First-principles data

Hf5Sn2Te2S10 (space group C2/m); HSE06; computed energy gap: 1.2 eV
CoO2 (space group Pnnm); r²SCAN+U; computed energy gap: 0.0 eV
BaLuAuSe3 (space group Cmcm); HSE06; computed energy gap: 2.0 eV
Tl6UO12 (space group R-3); r2SCAN; computed energy gap: 0.6 eV
La2MgBe2Si2O10 (space group P21/c); DD-r²SCANH with spin-orbit coupling; computed energy gap: 8.1 eV
BaCo2OS2 (space group Pmmn); HSE06; computed energy gap: 3.1 eV
SrAlBO4 (space group I-4); HSE06; computed energy gap: 6.4 eV
SiH3Br (space group Cmc21); HSE06; computed energy gap: 6.0 eV
Lu2Si2O7 (space group C2/m); DD-r²SCANH with spin-orbit coupling; computed energy gap: 8.2 eV [experiment: optical gap = 7.15 eV (10 K, exciton peak in synchrotron VUV luminescence excitation)]
NaLi3(SO4)2 (space group P1); HSE06; computed energy gap: 7.2 eV
Ni2ZrTe2 (space group I-42d); r2SCAN; computed energy gap: 0.4 eV
LuAlO3 (space group P63/mmc); r2SCAN; computed energy gap: 4.2 eV
VMo4SiB2 (space group I4/mcm); r2SCAN; computed energy gap: 0.0 eV
CoSO4 (space group Pnma); r²SCAN+U+rVV10; computed energy gap: 3.8 eV
NaSe (space group Amm2); r2SCAN; computed energy gap: 0.3 eV
TlP (space group P21/c); HSE06; computed energy gap: 0.0 eV
LiSi2N3 (space group Cc); PBE; computed energy gap: 4.3 eV [experiment: LiSi2N3 (Cmc21): optical gap = 6.4 eV (the energy of exciton creation, at an unstated temperature, by diffuse reflectance)]
hexagonal LaCl3; r²SCAN0; computed energy gap: 6.8 eV [experiment: optical gap = 6.53 eV (10 K, luminescence excitation spectrum)]
LiBF4 (space group I41/amd); PBE; computed energy gap: 8.6 eV
NiAs-type MnSe (space group P63/mmc); HSE06; computed energy gap: 2.2 eV [experiment: MnSe (NaCl type, Fm-3m): band gap = 2.5 eV]
half-Heusler LiMgSb; rev-vdW-DF2; computed energy gap: 1.2 eV
V2AlB2 (space group Cmmm); r2SCAN; computed energy gap: 0.0 eV
BiSbF6 (space group Cm); PBE0; computed energy gap: 6.7 eV
GdZn2In (space group Pmma); HSE06; computed energy gap: 0.0 eV
RbLi3TiS4 (space group I222); r²SCANh; computed energy gap: 3.4 eV
antifluorite K2PdCl6; evGW0; computed energy gap: 3.5 eV
LiBrO4 (space group P2/c); HSE06; computed energy gap: 1.9 eV
Ni5Al4Si6 (space group I4/mmm); r2SCAN; computed energy gap: 0.0 eV
Si (space group P41212); HSE06; computed energy gap: 1.8 eV [experiment: Si (diamond structure, Fd-3m): band gap = 1.12 eV]
LiScO2 (space group I41/amd); r²SCANh; computed energy gap: 5.5 eV
Li4WO5 (space group I4); HSE06; computed energy gap: 4.8 eV [experiment: Li4WO5 (P-1): band gap = 4.12 eV (powder, UV-Vis diffuse reflectance)]
CeRhAl4Si2 (space group P4/mmm); PBE; computed energy gap: 0.0 eV [experiment: band gap = 0 eV (a metal, no gap)]